1. TaSnSe4 (P-3m1): r2SCAN (remark: doubtful: it includes the strain energy of another functional's geometry) ΔH_f -0.61 eV per atom
2. Cu2Cd (P63/mmc): PBE average DOS within approximately ±0.4 eV of the Fermi level 0.343 states/eV per atom
3. VWGe4 (Pmc2_1): PET-OMat-S (machine-learned potential) Hill-averaged shear modulus G_H 95.48 GPa, Young's modulus (Voigt–Reuss–Hill average) 234.6 GPa, ν (Hill average) 0.228, longitudinal acoustic velocity (polycrystalline average) 5.434 km/s, transverse acoustic velocity v_T in polycrystalline form 3.224 km/s, θ_D from elastic constants 423.4 K
4. BaPbSn2O6 (Amm2), +1% equibiaxial strain in (001): PBEsol E(ε) − E(0) 2.455 meV/atom, average in-plane normal stress (+ tensile, − compressive) 2.826 GPa
5. InP, uniaxial strain ε = -2% along [111]: PBEsol length of lattice vector a 5.859 Å, calculated density 4.816 g/cm3, average nearest-neighbor distance ⟨d_NN⟩ 2.525 Å, minimum distance from P to its nearest neighbors 2.525 Å, longest P bond length in the first coordination shell 2.541 Å, mean ε_trans 0.484 % [experiment: unstrained InP (cubic, F-43m): a = 5.873 Å, density 4.81 g/cm³ (300 K)]
6. RbAgVF6 (Imma): r2SCAN largest on-site spin moment 1.240 μB
7. In3SbS2Se4 (Cm), +1.5% uniaxial strain along [100]: PBE+D3(BJ) length of lattice vector a 7.010 Å, length of lattice vector b 3.899 Å, cell length c 18.51 Å, calculated density 5.555 g/cm3, average nearest-neighbor distance ⟨d_NN⟩ 2.650 Å, minimum distance from In to its nearest neighbors 2.527 Å
8. Sb2O5 (P2_1/c): r2SCAN minimum distance from O to its nearest neighbors 1.881 Å, longest O bond length in the first coordination shell 2.148 Å
9. 4H-SiC, ε_biax = +2% in the (11-20) plane, all other strains zero: PBE0@PBE computed electronic band gap 3.64 eV [experiment: unstrained SiC (4H, P63mc): band gap 3.3 eV (approximate)]
10. LaVMo2 (P2/m): PBEsol (remark: without LO-TO splitting) ω_max(Γ) 250 1/cm
11. CoPd3 (P-6m2), at 2 GPa: PBEsol net spin moment 0.67 Bohr magnetons per atom [experiment: CoPd3 (phase not stated) at ambient pressure: saturation moment per atom 0.84 μB]
12. ReCuPt4Ga2 (R-3m): PBEsol (remark: doubtful) average DOS within approximately ±0.2 eV of the Fermi level 0.763 states/eV per atom, largest on-site spin moment 0.367 μB
13. TaBiP2O10 (Pm): r2SCAN (remark: doubtful: it includes the strain energy of another functional's geometry) ΔH_f -1.68 eV per atom
14. MnFePtNi (P4mm): PBEsol average DOS within approximately ±0.2 eV of the Fermi level 0.796 states/eV per atom, mean Fermi speed 3.398 10⁵ m/s, degree of spin polarisation around E_F -32.86 %, largest on-site spin moment 3.366 μB
15. MgCuF4 (Cmmm): PET-OMat-S (machine-learned potential) (remark: without LO-TO splitting) ω_max(Γ) 501 1/cm
16. HgInGaTe4 (I-4), +0.75% equibiaxial strain in (001): PBE (remark: without LO-TO splitting) ω_max(Γ) 192 1/cm
17. Pd8Pb3Si (P-6m2), at 12 GPa: PET-MAD-S 1.6 (machine-learned potential) volume per atom 15.9 Å3/atom
18. NaCl-type SrSe, uniaxial strain ε = +1.2% along [001]: PBEsol hole effective mass (harmonic mean over directions) 0.404 m_0, E(ε) − E(0) 1.252 meV/atom, uniaxial tensile stress (negative in compression) 1.147 GPa
19. rock-salt CsCl (Fm-3m): MACE-MPA-0 (machine-learned potential) volume per atom 43.7 Å3/atom [experiment: volume 43.24 Å³/atom (diffraction)]
20. Ge5STe4 (Cm): GLLB-SC electron band mass 0.25 m_0
21. SnSi9 (R3m): PET-OMAD-S (machine-learned potential) Hill-averaged shear modulus G_H 40.60 GPa, Young's modulus (Voigt–Reuss–Hill average) 104.1 GPa, single-crystal elastic constant C11 140.9 GPa, single-crystal elastic constant C12 51.25 GPa, single-crystal elastic constant C13 44.48 GPa, single-crystal elastic constant C33 154.7 GPa
22. Al2AsSb (F-43m): PBE electron band mass 0.10 m_0
23. SnO2 (C2/c): PBEsol volume per atom 15.0 Å3/atom [experiment: SnO2 (P42/mnm): volume 11.92 Å³/atom (diffraction)]
24. In2BAlAs4 (P3m1): PBEsol average DOS within approximately ±0.2 eV of the Fermi level 0.071 states/eV per atom
25. LaOH (Fddd), at 12 GPa: PBE volume per atom 15.6 Å3/atom
26. MgZn3O4 (P3m1), uniaxial strain ε = +1.6% along [1-100]: LDA length of lattice vector a 3.246 Å, cell length c 10.20 Å, calculated density 5.136 g/cm3, average nearest-neighbor distance ⟨d_NN⟩ 1.953 Å, minimum distance from O to its nearest neighbors 1.944 Å, longest O bond length in the first coordination shell 1.966 Å
27. Ga4Al2P5As (Pmm2), at 2 GPa: PBEsol length of lattice vector a 3.850 Å, length of lattice vector b 3.850 Å, cell length c 16.32 Å, calculated density 3.863 g/cm3, average nearest-neighbor distance ⟨d_NN⟩ 2.351 Å, minimum distance from Ga to its nearest neighbors 2.344 Å
28. TaNb3C2N2 (Pmm2), +1.5% equibiaxial strain in (001): BLYP volume per atom 12.0 Å3/atom
29. BN (Fmm2), ε_biax = +4.5% in the (010) plane, all other strains zero: HSE03 computed minimum direct band gap 5.293 eV [experiment: BN (hexagonal (h-BN), P63/mmc): smallest direct gap 6.4 eV (film, 300 K, photocurrent spectroscopy)]
30. CaCu3Mn4O12 (Im-3): r2SCAN computed gap between occupied and unoccupied bands at the sampled k-points (may overestimate the band gap, reported as 0 below 0.1 eV) 0.00 eV
31. Ti2GaAl (Cmmm), uniaxial strain ε = +1.5% along [010]: r2SCAN (remark: without LO-TO splitting) ω_max(Γ) 342 1/cm
32. Tl4PbI6 (Pbam): PBE volume per atom 42.7 Å3/atom [experiment: volume 39.36 Å³/atom (diffraction)]